Computed values

We ran r²SCAN on Pb₆ZnSe₇ [R-3m] and found that its mean electron mass is 0.23 m_e. We ran PBEsol on pyrite-type RuS₂ [Pa-3] (ε_biax = -0.75% in the (001) plane) and found that its volume is 14 Å³/atom. Measurements on unstrained RuS2 (Pa-3) find a volume of 14.72 Å³/atom (diffraction). We ran vdW-DF-C09 on MgCdZnO3 [P21] (+3% biaxial strain in the (001) plane, other dimensions held) and found that its mean electron mass is 0.19 m_e. When rock-salt TiC is calculated with LDA, the density of states within about 0.2 eV of the Fermi level is 0.149 states/eV per atom and the mean Fermi velocity is 5.525 10⁵ m/s.